With r2SCAN+rVV10, we obtain for Ni5Zn3GaAs (space group Amm2) (no spin) a volume of 12.0 Å^3/atom. Calculations on Bi<sub>3</sub>Sr<sub>4</sub> (space group I-43d) with r2SCAN+rVV10 yield a volume of 36.8 Å^3/atom. Experiment gives it a volume of 36.81 Å³/atom (diffraction). Calculations on Sc5PbB8Bi (space group P3m1) with r2SCAN+rVV10 yield a volume of 13.3 Å^3/atom. With r²SCAN, we obtain for SnB<sub>4</sub>O<sub>7</sub> (space group P-1) a volume of 13.2 Å^3/atom.